DFT results

Task: estimate the r2SCAN+rVV10 result for SnMgSr [Pnma] (remark: doubtful: it includes the strain energy of another functional's geometry).
Answer: formation energy -0.67 eV/atom

Task: estimate the vdW-DF2 result for La4Ir2Rh [C2/m] (remark: doubtful: it includes the strain energy of another functional's geometry).
Answer: formation energy -0.80 eV/atom

Q: What does PET-OMat-S (machine-learned potential) give for MnW3V4 [P4/mmm]?
A: The formation energy is -0.10 eV/atom.

Task: estimate the BEEF-vdW result for Ni2Y2Se [R-3m] (remark: doubtful: it includes the strain energy of another functional's geometry).
Answer: formation energy -0.98 eV/atom

Task: estimate the hybrid DFT (HSE06) result for HgZn3SeTe3 [R3m].
Answer: formation energy -0.55 eV/atom

Q: What does hybrid DFT (HSE06) give for InAgMg2S4 [Cm]?
A: The formation energy is -1.03 eV/atom.

Task: estimate the DFT-PBEsol result for ordered In0.6Al0.2Ga0.2P [Pm].
Answer: formation energy -0.28 eV/atom

Task: estimate the DFT (LDA) result for HgCd2S3 [Cmc2_1] (remark: doubtful: it includes the strain energy of another functional's geometry).
Answer: formation energy -0.52 eV/atom

Task: estimate the DFT (r2SCAN) result for Bi2RhCa [P4/nmm].
Answer: formation energy -0.54 eV/atom

Task: estimate the PBEsol+D3(BJ) result for ordered CuAlSeTe0.5S0.5 [P1] (remark: doubtful: it includes the strain energy of another functional's geometry).
Answer: formation energy -0.47 eV/atom

Q: What does hybrid DFT (HSE06) give for Mg2Cd3S3Te2 [R3m]?
A: The formation energy is -0.90 eV/atom.

Q: What does r2SCAN+D3(BJ) give for CuBSSe [I2_12_12_1] (remark: doubtful: it includes the strain energy of another functional's geometry)?
A: The formation energy is -0.34 eV/atom.

Q: What does hybrid DFT (HSE06) give for GaAu2BaGe [I-4m2]?
A: The formation energy is -0.50 eV/atom.

Q: What does DFT-PBEsol give for ordered WAl0.5In0.5O4 [Cm]?
A: The formation energy is -2.22 eV/atom.

Q: What does hybrid DFT (HSE06) give for Sn2Pt3 [Pnma] (remark: doubtful: it includes the strain energy of another functional's geometry)?
A: The formation energy is -0.58 eV/atom.

Task: estimate the DFT (r2SCAN) result for LaZn4 [Cmcm].
Answer: formation energy -0.37 eV/atom
As measured, it has a formation enthalpy of -162 kJ/mol (powder, 298 K, solution calorimetry in liquid tin).

Q: What does DFT-PBEsol give for PdCoRh2Sc4 [R-3m]?
A: The formation energy is -0.80 eV/atom.

Q: What does r2SCAN+D3(BJ) give for PtSn2NbS8 [P2/m]?
A: The formation energy is -0.67 eV/atom.

Q: What does DFT (r2SCAN) give for Ni3Pt2Fe4Mn [P4mm]?
A: The formation energy is -0.20 eV/atom.

Q: What does SOGGA give for Fe3In [P63/mmc] (remark: doubtful: it includes the strain energy of another functional's geometry)?
A: The formation energy is 0.12 eV/atom.

Q: What does GAM give for Ru4Nb4CN3 [I4mm]?
A: The formation energy is -0.14 eV/atom.

Q: What does hybrid DFT (HSE06) give for ordered Mo0.5W0.5PdPt [Pmm2] (remark: doubtful: it includes the strain energy of another functional's geometry)?
A: The formation energy is -0.28 eV/atom.

Task: estimate the r2SCAN+rVV10+SOC result for ZnZr5 [P4/mmm] (remark: doubtful: it includes the strain energy of another functional's geometry).
Answer: formation energy -0.08 eV/atom

Task: estimate the TM result for orthorhombic CoLa2O4 (remark: doubtful: it includes the strain energy of another functional's geometry).
Answer: formation energy -2.78 eV/atom